Formula & Symmetry & System & Method & Volume [Å³ per atom] & lab value \\
\hline
BaSr$_2$TiSn$_2$O$_9$ & P3m1, No. 156 & - & DFT-HSE06 & 13.0 & - \\
GeSiC$_2$ & P$\bar{6}$m2, No. 187 & under an applied pressure of 3 GPa & rev-vdW-DF2 & 13.8 & - \\
C40 VSi$_2$ & P6$_2$22, No. 180 & - & optB88-vdW & 12.9 & volume = 12.82 Å³/atom (diffraction) \\
Cd$_4$Zn$_2$Se$_5$Te & P3m1, No. 156 & under an applied pressure of 0.5 GPa & N12 & 27.2 & - \\
Al$_4$N$_3$Sb & Pmm2, No. 25 & - & DFT-HSE06 & 13.4 & - \\
Ba$_2$Tl$_2$O$_5$ & Ima2, No. 46 & under biaxial strain of -1.2% in the (001) plane & DFT-r2SCAN & 18.0 & unstrained Ba2Tl2O5 (Pnma): volume = 18.17 Å³/atom (diffraction) \\
MnP-type PtGe & Pnma, No. 62 & under biaxial strain of -1.5% in the (100) plane & vdW-DF2 & 18.9 & unstrained PtGe (Pnma): volume = 16.08 Å³/atom (diffraction) \\
Cs$_2$CaCdP$_2$ & P$\bar{4}$m2, No. 115 & - & DFT-r2SCAN & 31.9 & - \\
In3Ga2N5 & R3m & - & DFT-HSE06 & 13.8 & - \\
Au$_2$ZnGeTe$_4$ & I$\bar{4}$, No. 82 & - & PET-OMat-S (machine-learned potential) & 31.0 & - \\
Si$_2$CSn & Fmm2, No. 42 & under biaxial strain of +3.6% in the (001) plane & DFT-r2SCAN & 19.6 & - \\
MoSi2-type Ti$_2$Pd & - & -0.75% strain applied along the [100] axis & r²SCAN+SOC & 15.9 & unstrained Ti2Pd (I4/mmm): volume = 16.00 Å³/atom (diffraction) \\
CaAl$_2$Te$_4$ & P4/nbm, No. 125 & under biaxial strain of -0.5% in the (001) plane & SevenNet-l3i5 (machine-learned potential) & 32.0 & - \\
Cd$_3$ZnS$_3$Te & Pm, No. 6 & under biaxial strain of +0.5% in the (010) plane & DFT-r2SCAN & 26.2 & - \\
MgSe & Pmmn & - & DFT-r2SCAN & 28.2 & - \\
Ca6GeO8 & Fm-3m & - & DFT-HSE06 & 13.9 & - \\
AuMgNNi$_{2}$ & P4/mmm, tetragonal & - & DFT-r2SCAN & 12.0 & - \\
K$_2$HgSnSe$_4$ & I$\bar{4}$2m, No. 121 & under biaxial strain of +1.5% in the (001) plane & PBEsol+D3(BJ) & 26.4 & unstrained K2HgSnSe4 (I-42m): volume = 28.27 Å³/atom (diffraction) \\
Si$_7$C & I$\bar{4}$2m, No. 121 & under an applied pressure of 10 GPa & DFT-r2SCAN & 15.9 & - \\
YCu$_2$Si$_2$ & I4/mmm, No. 139 & - & vdW-DF3-opt2 & 15.5 & - \\
Mg$_4$Rh$_2$SnGe & P$\bar{6}$m2, No. 187 & - & DFT-PBEsol & 18.1 & - \\
Ca$_2$Mg$_2$Au$_4$AlGa & C222, No. 21 & - & HSEsol & 20.9 & - \\
SrCu$_2$Al$_9$ & P6/mmm, No. 191 & - & DFT-r2SCAN & 18.1 & - \\
RbN$_3$ & R$\bar{3}$m, No. 166 & - & mBEEF & 23.7 & - \\
RbYS2 & R-3m & at 2 GPa & PET-OMAD-S (machine-learned potential) & 25.3 & RbYS2 (R-3m) at ambient pressure: volume = 26.95 Å³/atom (302 K, diffraction) \\
Se$_2$I & C2/m, No. 12 & - & HSE06+D3(BJ) & 29.3 & - \\
Ti$_4$Bi$_2$Sb$_5$As & Amm2, No. 38 & - & DFT-r2SCAN & 21.7 & - \\
HfWB2 & Amm2 & - & PET-OMAD-S (machine-learned potential) & 11.3 & - \\
CaMg2P2 & P-3m1 & -1.2% uniaxial strain along [0001] & DFT-r2SCAN & 21.4 & - \\
MgScHf & I4mm & - & LAK & 23.5 & - \\
Pb2Sn2Se2STe & Pmmm & - & DFT (LDA) & 26.9 & - \\
TaTiMo2P4 & Pmm2 & - & DFT (LDA) & 14.4 & - \\